Simulation summary

* Ga2AlP2Sb (Imm2): DFT (PBEsol) ρ_calc 4.244 g/cm3, mean nearest-neighbour distance 2.425 Å, a-axis length 4.011 Å, cell length b 4.013 Å, c lattice constant 17.03 Å, avg. NN distance at the P site (4 neighbors) 2.396 Å
* In2AlSbAs2 (Cm): PET-OMAD-S (machine-learned potential) (remark: without LO-TO splitting) highest Γ-point phonon frequency 333 1/cm
* ThAu2Al2 (P4/nmm): DFT (PBEsol) (remark: without LO-TO splitting) highest Γ-point phonon frequency 348 1/cm
* TiSSe (R3m), lattice fixed to that of MoSSe: PBE+D3(BJ) near-Fermi-level density of states (DOS, window half-width ≈ 0.2 eV) 0.391 states/eV per atom, mean Fermi velocity ⟨v_F⟩ 2.084 10⁵ m/s
* Al2SiO5 (Pnnm), +3% uniaxial strain along [001]: DFT (PBEsol) effective mass of electrons 0.43 m_0
* rutile titanium dioxide (P42/mnm), pressure: 5 GPa: MACE-MPA-0 (machine-learned potential) V/N 10.4 Å³ per atom [experimental value: TiO2 (P42/mnm) at ambient pressure: volume = 10.41 Å³/atom (diffraction)]
* Rh4V4Si6Ge (I4/mmm): DFT (PBE) total magnetic moment per atom 0.00 μB/atom
* rock-salt lead selenide (Fm-3m), (001) biaxial strain, ε = -2%: DFT (PBEsol) frequency of the lowest Γ-point optical mode (negative values denote imaginary frequencies) 47.35 1/cm